Simulation summary

Q: What does r2SCAN give for SnGe5SeTe5 (Cm) (-1.5% uniaxial strain along [001])?
A: The mean atomic volume is 28.1 Å³/atom.

Task: estimate the PBEsol result for Cu4ZnCdSi2S4Se4 (P1) (+1% uniaxial strain along [010]).
Answer: computed bandgap energy 0.73 eV

Q: What does LDA give for Cs1 Mn1 O4 Rb2 (I4̄2m) (at a pressure of 0.5 GPa)?
A: The net magnetization is 0.25 μB/atom.

Q: What does EAM (force field) give for Al3 Cu12 Ti1 (Fmm2) (+0.5% uniaxial deformation along [100]) (remark: doubtful: it relaxed to a cell whose proportions differ from the given one's by over 8%)?
A: The mean atomic volume is 13.4 Å³/atom.

Q: What does PBEsol give for Mn1 Te1 (F4̄3m) (ε_biax = -0.75% in the (111) plane)?
A: The net magnetization is 2.42 μB/atom.

Q: What does PBEsol give for Co2 Ni1 Ru1 (Cm) (ε_biax = +1.5% in the (010) plane)?
A: The DOS near EF (about ±0.2 eV) is 1.441 states/eV per atom, the Fermi-surface average of vF is 2.452 10⁵ m/s, the spin polarisation near the Fermi level is -9.88 %, the largest local magnetic moment (spin contribution) is 1.420 μB and the average in-plane stress (tensile positive) is 6.265 GPa.

Task: estimate the LDA (VWN) result for Ga3 Mn2 Ru1 (P4/mmm).
Answer: net magnetization 0.00 μB/atom

Task: estimate the HSE06 result for BaEuIrZn6 (P3m1).
Answer: DOS near EF (about ±0.2 eV) 0.413 states/eV per atom, spin polarisation near the Fermi level 4.72 % and largest local magnetic moment (spin contribution) 6.998 μB

Q: What does HSE06 give for Al2 Rh1 Ru2 Ta1 (P4mm) (remark: doubtful: it includes the strain energy of another functional's geometry)?
A: The E_form is -0.95 eV atom⁻¹.

Q: What does LDA give for Ga1 S1 (R3̄m) (+2.4% uniaxial deformation along [112̄0])?
A: The average electron effective mass is 0.34 mₑ.

Task: estimate the rVV10 result for C1 Se2 (P4₂/mnm) (shear strain of +2.25% between the [110] and [001] directions).
Answer: computed min. direct gap 1.962 eV

Q: What does PBEsol give for O3 Ru1 Ti1 (R3c)?
A: The E_form is -2.12 eV atom⁻¹.

Task: estimate the v2-sregTM result for Ti4GeC2Se (P-6m2) (on the lattice of Ti4SnC2Se).
Answer: DOS near EF (about ±0.2 eV) 0.442 states/eV per atom

Q: What does rVV10 give for C₅H₆N₂O₅ (P1̄) (at a pressure of 2 GPa)?
A: The mean atomic volume is 8.3 Å³/atom.
When C5H6N2O5 (P-1) at ambient pressure is measured, the volume is 9.51 Å³/atom (298 K, diffraction).

Task: estimate the PET-OMat-S (machine-learned potential) result for WPd4 (R-3m).
Answer: mean atomic volume 15.4 Å³/atom

Q: What does PBEsol give for Ca1 P1 Pd2 Si1 (I4mm) (+1% uniaxial deformation along [100])?
A: The DOS near EF (about ±0.2 eV) is 0.444 states/eV per atom, the E_strain is 0.686 meV/atom and the axial stress under uniaxial loading (tensile positive) is 1.314 GPa.

Task: estimate the HISS result for Co3 Ge3 Pd1 Si1 (Cm) (ε_biax = -1.6% in the (100) plane).
Answer: computed bandgap energy 0.00 eV

Task: estimate the PBEsol result for zinc-blende GaN (F-43m) (-1.6% uniaxial strain along [110]).
Answer: directionally averaged hole effective mass (harmonic mean) 0.375 mₑ, E_strain 2.599 meV/atom and axial stress under uniaxial loading (tensile positive) -4.598 GPa
Measurements on unstrained GaN (wurtzite, P63mc) find a hole mass of 0.8 m_e.

Task: estimate the PBEsol+DMFT result for La3RuSn (Pm-3m).
Answer: largest local d moment surviving at long times in the paramagnet 0.050 μB, largest instantaneous d-shell magnetic moment 1.434 μB and quasiparticle mass enhancement 1.013

Task: estimate the B1WC result for Ag1 Ga1 O1 S1 (P1) (P1 ordering, 60% unlike pairs) (remark: doubtful: a label or description may not fit the structure that was computed).
Answer: computed bandgap energy 1.67 eV

Task: estimate the HSE06+D3(BJ) result for delta-Sb₂Te (+3% strain along [112̄0], no Poisson relaxation).
Answer: computed bandgap energy 0.00 eV

Task: estimate the SevenNet-l3i5 (machine-learned potential) result for Nb4VCo5 (P4/mmm).
Answer: E_form -0.04 eV atom⁻¹

Q: What does r2SCAN give for Au1 C2 Cs1 (P4₂/mmc)?
A: The directionally averaged hole effective mass (harmonic mean) is 0.776 mₑ, the Voigt–Reuss–Hill shear modulus is 13.00 GPa, the Young's modulus E in the Hill approximation is 34.13 GPa, the stiffness matrix element C11 is 182.5 GPa and the stiffness matrix element C12 is 3.33 GPa.

Task: estimate the PET-MAD-S 1.6 (machine-learned potential) result for Ag2 Ge1 S3 Se1 Sr1 (P2₁).
Answer: bulk modulus 41 GPa